In experiments on KAsF6 (R-3), the volume is 14.17 Å³/atom (291 K, diffraction). With DFT-LDA, we obtain for KAsF6 (potassium hexafluoroarsenate(V)) (No. 148) an atomic volume of 12.3 A^3/atom. Experimentally, Pt3Ge2 (Pnma) has a volume of 15.83 Å³/atom (diffraction). Calculations on platinum germanide (Pt3Ge2) (No. 164) with PET-MAD-S 1.6 (machine-learned potential) yield an atomic volume of 17.2 A^3/atom. In experiments on unstrained MgAgSb (I-4c2), the volume is 22.27 Å³/atom (diffraction). Calculations on beta-magnesium silver antimonide ((100)-plane biaxial strain: +0.75%) with SCAN yield an atomic volume of 22.1 A^3/atom. Calculations on intermetallic BaLaZn3In (No. 156) with HSE06 hybrid DFT yield an atomic volume of 27.9 A^3/atom. Calculations on BaSrIn (F-43m) with DFT (PBEsol) yield an atomic volume of 45.0 A^3/atom. With SevenNet-l3i5 (machine-learned potential), we obtain for RbTl2TaO4 (Cm) an atomic volume of 23.9 A^3/atom. Calculations on CsRb2ReO4 (I-4) (+2.4% biaxial strain in the (001) plane) with DFT (PBEsol) yield an atomic volume of 21.9 A^3/atom. As measured, SrO (Fm-3m) has a volume of 17.01 Å³/atom (diffraction). Calculations on rocksalt strontium monoxide with r2SCAN meta-GGA yield an atomic volume of 17.3 A^3/atom. With HISS, we obtain for francium barium strontium fluoride (Fr2BaSrF6) (No. 225) an atomic volume of 24.0 A^3/atom. With PBEsol+D3(BJ), we obtain for NaGaTe2 (P-4m2) an atomic volume of 32.2 A^3/atom. With rMS-RPBEl, we obtain for TiMo3CN3 (Pm-3m) an atomic volume of 10.1 A^3/atom. Calculations on scandium indium aluminum nitride (ScInAl2N4) (No. 115) ((001)-plane biaxial strain: +1.6%) with DFT (PBEsol) yield an atomic volume of 12.6 A^3/atom. Calculations on ordered Hg0.5Zn0.5S (No. 33) ((001)-plane biaxial strain: +1%) with HSE06 hybrid DFT yield an atomic volume of 23.0 A^3/atom. With r²SCAN+rVV10, we obtain for intermetallic ZrNi2Ag3 (No. 191) an atomic volume of 16.3 A^3/atom. Calculations on BaZnAgSnGe (No. 44) with DFT (PBEsol) yield an atomic volume of 23.5 A^3/atom. With rVV10, we obtain for InSbS3 (No. 36) (+2.4% [010] uniaxial strain) an atomic volume of 25.2 A^3/atom.